Computed values

SrBi2TiO6 (R32) by AM05 (remark: doubtful: it includes the strain energy of another functional's geometry) → energy of formation -1.90 eV per atom
10H-zinc monosulfide, under biaxial strain of +2% in the (10-10) plane by Stillinger-Weber (force field) → energy relative to the unstrained cell 4.452 meV/atom, mean in-plane stress, positive in tension 1.802 GPa
In4AlP2As3 (C2) by DFT-PBEsol → lattice constant a 13.19 Å, lattice constant b 5.918 Å, lattice constant c 9.342 Å, density 4.965 g/cm³, mean distance to the nearest neighbour 2.490 Å, β of the conventional cell 134.8 °
Ga2S2Se (P-3m1), at 1 gigapascals by PBE+D3(BJ) → density of states within about 0.2 eV of the Fermi level 0.412 states/eV per atom
WMo2 (P-3m1) by DFT-PBE → density 13.10 g/cm³, mean distance to the nearest neighbour 2.740 Å, lattice constant a 4.477 Å, lattice constant c 2.744 Å, mean distance from the W site to its 8 nearest neighbours 2.744 Å
K2TaNbO6 (Pm), +1.5% uniaxial strain along [001] by DFT-PBEsol → energy relative to the unstrained cell 1.127 meV/atom, uniaxial stress, positive in tension 1.998 GPa
B2PSb (R3m) by DFT-HSE06 → calculated smallest direct gap 2.259 eV
Zr2Cd (I4/mmm) by DFT-PBEsol → density of states within about 0.2 eV of the Fermi level 0.789 states/eV per atom, mean Fermi velocity 3.600 10⁵ m/s, Drude plasma energy (mean over directions) 4.295 eV, Drude plasma energy (in the basal plane) 4.328 eV, Drude plasma energy (along c) 4.227 eV, resistivity times mean free path, ρλ (mean over directions) 13.09 10⁻¹⁶ Ω m²
Ba3HfTi2O9 (Pmm2), under uniaxial strain of -0.8% in the [010] direction by DFT-PBEsol → calculated smallest direct gap 2.519 eV
Sc2YAlO6 (P-6m2) by SevenNet-0 (machine-learned potential) → elastic constant C44 60.31 GPa, Poisson's ratio (Hill average) 0.345, longitudinal speed of sound in a polycrystal 7.453 km/s, transverse speed of sound in a polycrystal 3.627 km/s, elastic Debye temperature 522.1 K
CuCoCrO4 (Cmcm) by PBE+U → net moment 0.57 μB per atom
vacancy-ordered double perovskite rubidium hexabromostannate(IV) by DFT (LDA) (remark: doubtful: it includes the strain energy of another functional's geometry) → energy of formation -1.50 eV per atom
SnGeS2 (Pmc21) by r²SCAN+rVV10 → calculated smallest direct gap 1.369 eV
barium rhenium hydride (BaReH9) (P63/mmc) by DFT-PBE (remark: without LO-TO splitting) → top optical phonon 2077 cm⁻¹ [measured: highest zone-centre phonon 1991 cm⁻¹ (powder, Raman spectroscopy)]
Li2PBiO6 (R3) by PET-OMAD-S+D3(BJ) (machine-learned potential) → lowest optical phonon at the zone centre (negative if imaginary) 136.8 cm⁻¹
Sn2BiNbO6 (Pmm2) by rVV10 → mean electron mass 0.60 electron masses
Au3AgSn4 (Pmma) by DFT-PBEsol → density of states within about 0.4 eV of the Fermi level 0.369 states/eV per atom
SnSiO4 (Cc), under uniaxial strain of -0.5% in the [100] direction by HSE06@PBE → calculated smallest direct gap 4.621 eV
Ba (P63/mmc) by DFT (LDA) → density of states within about 0.2 eV of the Fermi level 1.596 states/eV per atom
Zr6CN3 (R3), +0.75% uniaxial strain along [0001] by DFT-r2SCAN → mean transverse strain -0.176 %
RhCo (R-3m), under biaxial strain of -3% in the (11-20) plane by DFT-PBE → net moment 0.89 μB per atom
4H-SiC (P63mc), +0.8% uniaxial strain along [1-100] by DFT-PBEsol → mean transverse strain -0.119 %
PbHg6Te7 (R3m) by r²SCAN+D3(BJ) → volume 36.5 Å³ per atom
Ta2NbMoCo8 (P3m1) by DFT-r2SCAN → density of states within about 0.4 eV of the Fermi level 1.098 states/eV per atom, spin polarisation near the Fermi level -29.22 %, largest spin moment on one atom 1.905 μB
Ba2ZrHfO6 (Fm-3m) by MACE-MPA-0 (machine-learned potential) → volume 15.1 Å³ per atom
Ta2WCo9 (R3m) by vdW-DF-cx → energy of formation -0.25 eV per atom
SnSb2Se2Te2 (R-3m) by DFT-r2SCAN → calculated band gap 0.00 eV
Sr2HfPbO6 (P4/mmm) by SevenNet-0 (machine-learned potential) → volume 14.9 Å³ per atom
HgZnSe2 (P3m1), ordering with P3m1 symmetry, 38% of pairs unlike by Stillinger-Weber (force field) → volume 25.3 Å³ per atom
HfGeSi4N8 (Pm), under biaxial strain of -2.4% in the (001) plane by DFT-PBE (remark: doubtful) → hole mass (harmonic mean over directions) 1.271 m_e
L12 Fe3Ge, under uniaxial strain of -1% in the [110] direction by DFT-PBE → net moment 1.57 μB per atom [measured: unstrained Fe3Ge (cubic, Pm-3m): saturation moment per atom 1.65 μB]
BiSbSe3 (R3m) by PBE+D3(BJ) → shear modulus (Hill average) 25.29 GPa, Young's modulus (Hill average) 62.76 GPa, elastic constant C11 89.92 GPa, elastic constant C12 24.62 GPa, elastic constant C13 25.58 GPa, elastic constant C33 47.59 GPa